First-principles data

1. monoclinic CuC4N2H4Cl2 [No. 12], at 1.5 GPa: PBEsol+D3(BJ) calculated band gap Eg 0.27 eV
2. orthorhombic sulfur [No. 67], at 0.5 GPa: HSE06+D3 calculated band gap Eg 1.73 eV [experiment: S (orthorhombic, Fddd) at ambient pressure: band gap = 2.6 eV]
3. tetragonal Sr2Ir2InSi [No. 99]: DFT (PBEsol) calculated band gap Eg 0.00 eV
4. CaLaRuCu [Amm2]: r2SCAN meta-GGA calculated band gap Eg 0.00 eV
5. monoclinic RhAlBr6 [No. 5], on the lattice of RhAlCl6: rVV10 calculated band gap Eg 1.16 eV
6. Mg3Cd3S5Se [P3m1]: PBE0 calculated band gap Eg 3.43 eV
7. rhombohedral Ga3AlP2Sb2 [No. 160], +1.2% uniaxial strain along [11-20]: r2SCAN meta-GGA calculated band gap Eg 0.00 eV
8. tetragonal HfZr2TiO8 [No. 121]: r2SCAN meta-GGA calculated band gap Eg 3.91 eV
9. B3 beryllium selenide: MGGAC calculated band gap Eg 3.75 eV [experiment: band gap = 4.2 eV]
10. Ba2CuO2Cl [R-3m]: LDA+U calculated band gap Eg 2.81 eV
11. Ni2AuAg [Fm-3m]: LDA (VWN) calculated band gap Eg 0.00 eV
12. MgHg4S5 [R3m]: DFT-LDA calculated band gap Eg 0.00 eV
13. RbKO [F-43m]: DD-r2SCANH calculated band gap Eg 4.09 eV
14. tetragonal SrPt2As2 [No. 139]: r2SCAN meta-GGA calculated band gap Eg 0.00 eV [experiment: SrPt2As2 (CaBe2Ge2 type, P4/nmm): band gap = 0 eV (a metal, no gap)]
15. orthorhombic Cd2Hg2SSeTe2 [No. 38]: HSE06 hybrid DFT calculated band gap Eg 0.55 eV
16. orthorhombic CaYAgSSe2 [No. 63]: DD-RSH-CAM calculated band gap Eg 2.61 eV
17. trigonal SrBi2S6 [No. 162]: LDA (VWN) calculated band gap Eg 0.00 eV
18. trigonal Pd2CuSn2 [No. 164]: HSE06 hybrid DFT calculated band gap Eg 0.00 eV
19. MgCN2 [R-3m], -1% uniaxial strain along [11-20]: HSE06 hybrid DFT calculated band gap Eg 4.98 eV
20. monoclinic Pb3Sn3Se2Te4 [No. 12]: mBJ calculated band gap Eg 0.52 eV
21. rhombohedral Te2P2S [No. 166], on the lattice of Te2As2S: HISS+SOC calculated band gap Eg 0.66 eV
22. tetragonal In2AsSb [No. 129]: DFT-LDA calculated band gap Eg 0.00 eV [experiment: InAs0.50Sb0.50 (alloy, zinc blende, F-43m): band gap = 0.11 eV (film, 5 K, magneto-infrared transmission)]
23. orthorhombic Sc3VO4Cl4 [No. 42]: r2SCAN+SOC calculated band gap Eg 1.15 eV
24. RuNi2Si3 [P4/mmm], on the lattice of RuNi2Ga3: HISS calculated band gap Eg 0.00 eV